Calculations on a neutral missing P atom (V_P) in trigonal ZrP2O6F2 (space group P-3) (33-atom supercell) with HSE06+D3(BJ) (remark: doubtful) yield a net spin magnetic moment per cell of 5 μ_B.
Calculations on orthorhombic cesium potassium cadmium fluoride (CsK2CdF5) (space group Immm) with SevenNet-l3i5 (machine-learned potential) yield a ΔHf of -2.62 eV per atom.
With HISS, we obtain for the neutral Ga self-interstitial (Ga_i) in trigonal Y-Pt-Pd-Ga compound Y2Pt3PdGa2 (space group P3m1) (32-atom supercell) a density of states within about 0.4 eV of the Fermi energy of 0.365 states/eV per atom.
Calculations on the neutral Zn self-interstitial (Zn_i) in triclinic mercury zinc telluride (HgZnTe2) (space group P1) (24-atom supercell) with r²SCAN yield a maximum host-atom displacement Δr_max of 3.416 Å.
With r²SCAN, we obtain for Mg incorporated on the Ag sublattice (Mg_Ag) (site 3 of 3) in tetragonal Ag-Cu compound Ag5Cu2 (space group I4/mmm) (on 1 of 25 sublattice sites) a density of states within about 0.4 eV of the Fermi energy of 0.272 states/eV per atom.
With PET-OMat-S (machine-learned potential), we obtain for tetragonal Hf-Ti-Ni compound Hf2TiNi (space group P4/mmm) an average volume per atom of 17.8 Å^3/atom.
Calculations on tetragonal Ba-Mg-Ag-Ga compound BaMg2AgGa(100) surface (space group I4mm) (9.3 Å thick) with MACE-MPA-0 (machine-learned potential) yield a surface energy γ of 0.62 J m⁻².
With GFN1-xTB (tight binding), we obtain for Cu incorporated on the Nb sublattice (Cu_Nb) in trigonal niobium monosulfide (NbS) (space group P3m1) (on 1 of 18 sublattice sites) a density of states within about 0.4 eV of the Fermi energy of 1.449 states/eV per atom.
With r²SCAN, we obtain for tetragonal Co-Pd compound Co6Pd(100) surface (space group I4/mmm) (5.1 Å thick) (remark: doubtful: the cells may differ in a second way, such as a distortion that only some of them made, so their differences needn't come from the stated change) a surface energy γ of 2.36 J m⁻².
Calculations on a sheet of P2WO8 (space group P-3m1) (1 layer) with HSE yield a calculated minimum direct band gap of 2.895 eV.
Calculations on Cr3Si4 (space group I4/mmm) with PET-OMat-S (machine-learned potential) (remark: without LO-TO splitting) yield a highest optical phonon frequency at Γ of 464 cm⁻¹.
Calculations on the (100) surface of La5In3 (space group I4/mcm) (12.7 Å film) with HISS yield a work function of 3.34 eV.
When Al2S3 (α, P61) is measured, the band gap is 4.1 eV (300 K). Calculations on orthorhombic aluminum sulfide (Al2S3) (space group Cmc2_1) with HSE06+D3(BJ) yield a calculated bandgap of 3.53 eV.
With HSE, we obtain for tetragonal CdZn4SSe4 (space group I-4m2) a lattice constant a of 4.044 Å, a lattice parameter c of 28.80 Å, a ρ of 5.090 g/cm3, a mean nearest-neighbour (NN) spacing of 2.460 Å and a minimum atomic pair distance r_min of 2.390 Å.
Calculations on the (10-10) surface of hexagonal yttrium platinum aluminum germanide (Y3PtAl3Ge2) (space group P-62m) (12.0 Å thick) with HSE yield a work function of 3.03 eV.
With GGA-PBEsol, we obtain for In at a substitutional site (In_Fe) in tetragonal iron (Fe) (space group I4/mmm) (on 1 of 36 sublattice sites) (remark: doubtful) an avg. dopant–NN distance (12 neighbors) of 2.577 Å.
Calculations on Ga substituting for Zn (site 2 of 4) in Zn4S3Se (space group Pmc21) (1 in 16) with r²SCAN yield a lattice constant a of 3.879 Å, a unit-cell edge length b of 6.702 Å, a lattice parameter c of 12.70 Å, an avg. dopant–NN distance (4 neighbors) of 2.470 Å and a relative change in mean atomic volume of 1.427 %.
With GGA-PBEsol, we obtain for monoclinic ScBN2(001) surface (space group C2/m) (14.6 Å thick) a density of states within about 0.2 eV of the Fermi energy of 0.132 states/eV per atom.
Calculations on O incorporated on the P sublattice (O_P) (site 1 of 2) in monoclinic Al2PN (space group Cm) (on 1 of 9 sublattice sites) with r²SCAN yield a net spin magnetic moment per cell of 0.989 μ_B and a largest local spin magnetic moment μ_spin of 0.128 μ_B.
Calculations on a neutral missing S atom (V_S) (next to 2 In and 2 Sc) in orthorhombic scandium indium sulfide (ScIn2S4) (space group Imma) (28-atom supercell) with rMS-RPBEl yield a density of states within about 0.4 eV of the Fermi energy of 0.301 states/eV per atom.
Calculations on a neutral Si-on-Te antisite (Si_Te) in tetragonal Mg2SiTe4 (space group I-42m) (56-atom host supercell, chemical potentials taken from the elemental phases) with MACE-MPA-0 (machine-learned potential) yield a formation energy E_f of 2.37 eV.
With MACE-MPA-0 (machine-learned potential), we obtain for the (100) surface of ZrCuSi2 (space group P4/nmm) (7.4 Å film) a surface energy γ of 1.80 J m⁻².
With r²SCAN, we obtain for Pb incorporated on the Al sublattice (Pb_Al) (9-fold site) in monoclinic La-Cu-Al compound La3Cu2Al3 (space group P2_1/m) (on 1 of 12 sublattice sites) an energy of substitution of -0.61 eV.
With MS-B86bl, we obtain for the neutral In self-interstitial (In_i) in orthorhombic rhodium indium sulfide (RhIn2S4) (space group Imma) (28-atom supercell) a density of states within about 0.4 eV of the Fermi energy of 0.165 states/eV per atom.
In experiments on undoped Ba2ZrTiO6 (alloy, Pm-3m), the band gap is 3.3 eV (diffuse reflectance). With r²SCAN+SOC, we obtain for a neutral Li interstitial in Ba2ZrTiO6 (space group Fm-3m) (40-atom cell) a calculated largest energy gap near the Fermi level of 2.947 eV and a calculated ε(lowest unoccupied) − ε(highest occupied) of 0.000 eV.
With r²SCAN+D3(BJ), we obtain for the (100) surface of Nb2In5 (space group P4/mbm) (15.0 Å film) a surface energy γ of 1.68 J m⁻².
With HSE, we obtain for tetragonal Mg-Zr-Rh compound MgZr4Rh5(101) surface (space group P4/mmm) (12.7 Å thick) a density of states within about 0.2 eV of the Fermi energy of 0.519 states/eV per atom.
With r²SCAN, we obtain for monoclinic Nb-Rh compound Nb3Rh7(100) surface (space group C2/m) (6.9 Å thick) a work function of 3.90 eV.
Calculations on a neutral P-on-Bi antisite (P_Bi) in tetragonal lanthanum scandium bismuth phosphide (La2Sc2Bi2P) (space group I4/mmm) (35-atom supercell) with r²SCAN+SOC yield a density of states within about 0.4 eV of the Fermi energy of 0.840 states/eV per atom.
Calculations on P incorporated on the S sublattice (P_S) (site 3 of 3) in monoclinic Sc8Se3S4 (space group C2/m) (on 1 of 8 sublattice sites) with r²SCAN yield a lattice constant a of 10.59 Å, a unit-cell edge length b of 10.60 Å, a lattice parameter c of 7.471 Å, an avg. dopant–NN distance (6 neighbors) of 2.597 Å and a relative change in mean atomic volume of 0.434 %.
Calculations on the (010) surface of BaAgBiTe3 (space group P21/m) (6.8 Å film) with HISS yield a calculated minimum direct band gap of 1.531 eV.
With HISS+SOC, we obtain for hexagonal barium calcium arsenide (BaCaAs2) (space group P-6m2) a calculated minimum direct band gap of 1.208 eV and a directional harmonic mean hole mass ⟨1/mh*⟩⁻¹ of 0.620 m₀.